DFT results

Pb2SnSe3 in P-3m1, In substituting for Sn, 1 in 4
functional: SevenNet-l3i5 (machine-learned potential)
energy of substitution: 0.06 eV

Cu2ZnGeTe4 in I-4, Au substituting for Zn, 1 in 5
functional: r2SCAN
computed energy separation between the highest filled and lowest empty states: 0.000 eV

hexagonal CuAl in P6̄m2, hexagonal
functional: LAK
remark: doubtful
density of states within about 0.4 eV of the Fermi energy: 0.200 states/eV per atom

ZrCl, S substitutional on Cl (S_Cl) in a sheet, x_S = 12.5%
functional: PBEsol
remark: doubtful
WF: 4.85 eV

orthorhombic Zr₃HfO₈ in Immm, orthorhombic
functional: B3LYP
computed minimum direct band gap: 5.553 eV

Al3PAsSb in Cm, (010) surface, 6.1 Å film
functional: PBEsol
electron affinity (EA): 5.16 eV

cubic GaAl₃P₄ in P4̄3m, cubic
functional: PET-OMAD-S+D3(BJ) (machine-learned potential)
volume: 19.9 Å3/atom

trigonal SnSi₃(112̄0) slab in P3m1, trigonal, 12.2 Å slab, dangling bonds saturated with H
functional: PBE
distance between the slab's top and bottom atomic planes, not counting H: 10.51 angstrom
shortest distance between non-H atoms: 2.374 angstrom

monoclinic GaInN₂ in Cm, monoclinic
functional: HSE06
computed band gap: 1.74 eV
experiment: In0.5Ga0.5N (alloy, wurtzite, P63mc): band gap 1.75 eV (film, 295 K, optical absorption)

orthorhombic CoVSi(0 1 0) slab in Pnma, orthorhombic, 3.6 Å thick layer
functional: r2SCAN
remark: doubtful
density of states within about 0.2 eV of the Fermi energy: 0.752 states/eV per atom

ZnSnAs2 in R3m, neutral As-on-Zn antisite, 28-atom cell
functional: PBEsol
density of states within about 0.4 eV of the Fermi energy: 0.218 states/eV per atom

Mg2CdZn2S5 in R3m, (11-20) surface, 3.9 Å film
functional: r2SCAN+SOC
remark: doubtful: it includes the strain energy of another functional's geometry
γ_surf: 0.43 J/m2